orthorhombic SnNb2Sc2Ge (space group Imma) by DFT-PBEsol -> volume 19.8 Å³/atom
orthorhombic SnMg4Te5 (space group Immm) by PET-OMAD-S (machine-learned potential) -> volume 26.7 Å³/atom
Zn2SiO4 (space group Cmmm) by rigid-ion Morse (force field) -> volume 10.0 Å³/atom; vs expt.: Zn2SiO4 (R-3): volume 12.46 Å³/atom (diffraction)
cubic RhV (space group Pm-3m) by DFT (LDA) -> volume 13.2 Å³/atom; vs expt.: RhV (P4/mmm): volume 13.58 Å³/atom (diffraction)
monoclinic GaNaSTe (space group Cc) by DFT-r2SCAN -> volume 27.7 Å³/atom
monoclinic AlPSeS2 (space group C2/m) by HSE06+D3(BJ) -> volume 22.5 Å³/atom
rhombohedral Na2RbAs (space group R-3m) by DFT (LDA) -> volume 27.8 Å³/atom
trigonal Zr2HfS3Se3 (space group P3m1) by rVV10 -> volume 24.4 Å³/atom
hexagonal Sn2GaTi6 (space group P-62m) by HSE12s -> volume 17.9 Å³/atom
orthorhombic RhNiMg4 (space group Cmmm) by r²SCAN-L -> volume 16.6 Å³/atom
tetragonal Ag4RuTi3 (space group P4/mmm) by MACE-MPA-0 (machine-learned potential) -> volume 16.7 Å³/atom
cubic Y4CaBaO8 (space group F-43m) by DFT (LDA) -> volume 16.1 Å³/atom